First-principles data

Q: What does r²SCAN+U+rVV10 give for NaY6CoI12 (R-3)?
A: The mass density is 4.89 g/cc and the energy above the convex hull of competing phases is 8 meV/atom.

Q: What does r²SCAN with spin-orbit coupling give for MgZnSe2 (I-42d)?
A: The valley splitting at the valence band maximum (r2SCAN) is 0.000 meV.

Task: estimate the r²SCAN+rVV10 result for Ca2MgNi3 (P63/mmc).
Answer: formation energy from the elements -0.03 eV per atom

Q: What does HSEsol give for perovskite BaSnO3?
A: The calculated electronic band gap is 2.85 eV.
As measured, it has a band gap of 3.17 eV (cubic perovskite, single crystal, 5 K, optical absorption).

Task: estimate the derived from G0W0 with the Bethe-Salpeter equation (from r²SCAN) result for RbZn2PS (I4mm).
Answer: calculated absolute deviation of the optical gap from 3.1 eV 0.21 eV

Task: estimate the r²SCAN result for HgMnO3 (R-3c).
Answer: maximum local magnetic moment 2.49 μ_B, net magnetization 0.00 T and energy change from FM to the most stable non-FM ordering -16 meV per magnetic atom

Q: What does GGA-PBE give for CsZnAlTe3 (C2221)?
A: The total magnetic moment per atom is 0.00 Bohr magnetons per atom.

Task: estimate the r²SCAN+rVV10 result for Cs3Mg2HgBi3 (Pmmn).
Answer: bulk modulus 19 GPa